compound; space group; observed; method; Reuss bulk modulus at 300 K by a learned potential [GPa]
cubic ClFFe2Na6O8; Fm-3m; -; a learned potential, Reuss's bound at 300 K, on a structure that the potential relaxed and DFT didn't; 37.5
YBO3; R-3c; YBO3 (monoclinic pseudo-vaterite, C2/c): bulk modulus 164 GPa (high-pressure powder XRD); a learned potential, Reuss's bound at 300 K, on a structure that the potential relaxed and DFT didn't; 143.8
V3Co2SiO; Fd-3m; -; a learned potential, Reuss's bound at 300 K, on a structure that the potential relaxed and DFT didn't; 217.4
hexagonal B8CaHf3; P6/mmm; -; a learned potential, Reuss's bound at 300 K, on a structure that the potential relaxed and DFT didn't; 206.2